Li2V18O39 (C2/m): calculated and measured properties

### Volume
| source | value | notes |
|---|---|---|
| lab | 11.38 Å³/atom | 293 K, diffraction |
| r²SCAN+U | 11.32 Å³/atom | calculated |